Simulation summary

Mo$_2$Hf$_3$C$_3$N$_2$ [I4/mmm] | HSE | V/N: 11.2 Å3/atom
AuFe$_4$Ta [F$\bar{4}$3m] | EAM (force field) | V/N: 13.1 Å3/atom
VAg$_3$O$_4$ [P$\bar{4}$3m] | GGA-PBEsol | V/N: 14.8 Å3/atom; vs expt.: VAg3O4 (C2/c): volume = 14.58 Å³/atom (100 K, diffraction)
FeMoSrP$_2$ [I$\bar{4}$m2] | HSE | V/N: 18.8 Å3/atom
CuNi [Pm$\bar{3}$m] | GGA-PBEsol | V/N: 10.8 Å3/atom
ZnNi$_2$PdY$_4$ [R$\bar{3}$m] | GGA-PBEsol | V/N: 19.9 Å3/atom
PtCu$_5$TaTi [Pmm2], -2.4% biaxial strain parallel to (001) | GGA-PBEsol | V/N: 13.1 Å3/atom
Al$_3$CuRh [I4mm] | PET-OMat-S (machine-learned potential) | V/N: 14.1 Å3/atom
Zn$_4$Ru$_2$Y$_3$ [C2/m], +3% biaxial strain parallel to (001) | HSE | V/N: 20.1 Å3/atom
simple hexagonal Si [P6/mmm] | DFT-LDA | V/N: 14.6 Å3/atom; vs expt.: Si (Fd-3m): volume = 20.02 Å³/atom (diffraction)
InFe$_2$Y$_2$ [Cmmm], +1.6% biaxial strain parallel to (010) | HSE | V/N: 21.0 Å3/atom
urea (CH$_4$N$_2$O), pressurized to 2 GPa | HSE06+D3 | V/N: 8.1 Å3/atom; vs expt.: CH4N2O (P-421m) at ambient pressure: volume = 9.11 Å³/atom (293 K, diffraction)
P$_4$N$_6$O [Pnnm] | r²SCAN | V/N: 13.0 Å3/atom
Ga$_2$NbHf$_2$ [P4/mbm] | GGA-PBEsol | V/N: 17.9 Å3/atom
L12 Cu$_3$Pd, ε_[111] = -1%, uniaxial | MEAM (force field) | V/N: 12.0 Å3/atom; vs expt.: unstrained Cu3Pd (Pm-3m): volume = 12.56 Å³/atom (diffraction)
V5Cr3 [P4/mmm] | GGA-PBEsol | V/N: 12.2 Å3/atom
ScSb$_3$Se$_6$ [R$\bar{3}$m], +0.5% biaxial strain parallel to (0001) | rev-vdW-DF2 | V/N: 26.7 Å3/atom
NaCl-type SnSe, relaxed from the rocksalt structure | r2SCAN+rVV10 | V/N: 26.7 Å3/atom; vs expt.: volume = 27.27 Å³/atom (diffraction)
Pt$_2$NiCo [P$\bar{1}$] | GGA-PBEsol | V/N: 12.9 Å3/atom
BaAg2Ga [R-3m] | GGA-PBEsol | V/N: 25.7 Å3/atom
Ni$_7$Pt [Cmmm], +0.8% biaxial strain parallel to (001) | GGA-PBEsol | V/N: 11.1 Å3/atom
In$_7$GaAs$_4$Bi$_4$ [Pm], ε_[010] = -0.5%, uniaxial | PET-OMAD-S (machine-learned potential) | V/N: 32.0 Å3/atom
ZnCa$_3$O [Pm$\bar{3}$m] | r²SCAN | V/N: 22.2 Å3/atom
La$_6$As$_2$P$_3$Te [C2/m] | HSE | V/N: 29.1 Å3/atom
Rh2PbAs [Pmc21] | MACE-MPA-0 (machine-learned potential) | V/N: 18.8 Å3/atom
Zn$_4$Ca$_2$S$_5$Te [P3] | GGA-PBEsol | V/N: 23.8 Å3/atom
PdHf$_2$Si$_2$ [C2/m] | GGA-PBEsol | V/N: 16.3 Å3/atom
CH$_3$F [P2$_1$/c] | r2SCAN+D3(BJ) | V/N: 8.9 Å3/atom
Co$_5$Ti [F$\bar{4}$3m] | optB86b-vdW (remark: doubtful) | V/N: 11.5 Å3/atom
AlFeOsTi [F$\bar{4}$3m], +2.4% biaxial strain parallel to (001) | GGA-PBEsol | V/N: 13.4 Å3/atom
gamma-GaSe, pressurized to 3 GPa | vdW-DF3-opt1 | V/N: 22.5 Å3/atom; vs expt.: GaSe (P63/mmc) at ambient pressure: volume = 24.24 Å³/atom (diffraction)
Al$_4$Au$_3$La$_2$Ge [P$\bar{4}$m2], ε_[100] = -2%, uniaxial | r²SCAN | V/N: 20.5 Å3/atom